[r2SCAN+U+rVV10] Al2Cl8Mn (space group No. 15): cell volume per atom = 25.5 Å³/atom
[r2SCAN meta-GGA] Ca2GaGe (space group Amm2): cell volume per atom = 25.4 Å³/atom
[r2SCAN meta-GGA] Sr2Pd4CuAs3 (space group P-4m2): cell volume per atom = 19.4 Å³/atom
[r2SCAN+rVV10] Y2SnS4 (space group Fd-3m): cell volume per atom = 27.1 Å³/atom
[r2SCAN+rVV10] C30H44S4 (space group No. 2): cell volume per atom = 8.7 Å³/atom
[r2SCAN meta-GGA] Ga2GePt8 (space group No. 12): cell volume per atom = 15.6 Å³/atom
[r2SCAN meta-GGA] Ba3Pt3Sn (space group Cmcm): cell volume per atom = 28.6 Å³/atom
[r2SCAN meta-GGA] Pd2TaTi (space group No. 123): cell volume per atom = 15.7 Å³/atom
[r2SCAN meta-GGA] Cu2Ge (space group P4/nmm): cell volume per atom = 13.6 Å³/atom
[r2SCAN meta-GGA] Ag2Pd9Y (space group No. 123): cell volume per atom = 16.0 Å³/atom
[r2SCAN meta-GGA] LaRh2Y (space group No. 123): cell volume per atom = 21.4 Å³/atom
[r2SCAN meta-GGA] GaPdSr (space group No. 57): cell volume per atom = 22.7 Å³/atom
[r2SCAN meta-GGA] CoNi9Sb2 (space group No. 123): cell volume per atom = 12.0 Å³/atom
[r2SCAN meta-GGA] CuLi4O6Te (space group No. 5): cell volume per atom = 9.3 Å³/atom
[r2SCAN meta-GGA] Li2Hg2In (space group P4/mbm): cell volume per atom = 20.0 Å³/atom
[r2SCAN meta-GGA] In5MgPd (space group No. 123): cell volume per atom = 23.1 Å³/atom
[r2SCAN+U] Bi2NiO6Pd (space group No. 14): cell volume per atom = 12.2 Å³/atom
[r2SCAN meta-GGA] Hf3Ir12Sc (space group No. 123): cell volume per atom = 15.2 Å³/atom
[r2SCAN meta-GGA] AuCeCu5 (space group No. 62): cell volume per atom = 15.2 Å³/atom [experiment: volume = 15.53 Å³/atom (diffraction)]
[r2SCAN meta-GGA] Sr2Au5Ge (space group I4mm): cell volume per atom = 25.4 Å³/atom
[r2SCAN+U] Ba2CrCu2F12 (space group No. 2): cell volume per atom = 13.2 Å³/atom
[r2SCAN+rVV10] Br9In7 (space group No. 205): cell volume per atom = 30.9 Å³/atom
[r2SCAN meta-GGA] CKN5O2 (space group No. 14): cell volume per atom = 14.0 Å³/atom [experiment: volume = 13.94 Å³/atom (200 K, diffraction)]
[r2SCAN meta-GGA] CaCoP (space group No. 12): cell volume per atom = 18.3 Å³/atom